DFT results

According to r²SCAN, CoNb4 (Fmmm) has a cell volume per atom of 16.4 A^3/atom.

At the PBEsol level, half-Heusler TiIrAs (F-43m) (-0.5% biaxial strain in the (001) plane) shows a cell volume per atom of 16.9 A^3/atom.

At the HSE06 level, GaIr3Y2 (R-3m) shows a cell volume per atom of 17.7 A^3/atom.

At the HSE06 level, A15 PdTi3 shows a cell volume per atom of 15.9 A^3/atom.

According to GAM, Ba4Ga5InSi2 (Imm2) has a cell volume per atom of 30.7 A^3/atom.

At the LDA+SOC level, WZnAl2 (I-4m2) shows a cell volume per atom of 14.1 A^3/atom.

At the HISS level, Nb3W5 (P-4m2) shows a cell volume per atom of 16.8 A^3/atom.

At the r²SCAN level, 3C-aluminum nitride (under biaxial strain of +1% in the (001) plane) shows a cell volume per atom of 10.5 A^3/atom. In the lab, unstrained AlN (P63mc) shows a volume of 10.43 Å³/atom (diffraction).

At the PET-OMAD-S (machine-learned potential) level, Ti2H (C2/m) shows a cell volume per atom of 11.4 A^3/atom.

At the optB88-vdW level, Al7Ba2Sn (P-4m2) shows a cell volume per atom of 24.7 A^3/atom.

According to WC, infinite-layer CaCuO2 has a cell volume per atom of 11.6 A^3/atom.

At the PBEsol level, MgHgTe2 (Pmn21) (at 2 GPa) shows a cell volume per atom of 32.4 A^3/atom.

At the r2SCAN+SOC level, Mn2TaTi4V3 (Amm2) ([100] axis strained uniaxially by +2%) shows a cell volume per atom of 14.6 A^3/atom.

At the r2SCAN+rVV10 level, In3Ni2 (P-3m1) ([11-20] axis strained uniaxially by +0.8%) shows a cell volume per atom of 17.4 A^3/atom. Experiment gives unstrained In3Ni2 (P-3m1) a volume of 17.65 Å³/atom (diffraction).

According to r2SCAN+SOC, PtWZr6 (I4/mmm) ([110] axis strained uniaxially by -0.8%) has a cell volume per atom of 20.7 A^3/atom.

According to HISS, CTaW (Cm) has a cell volume per atom of 12.8 A^3/atom.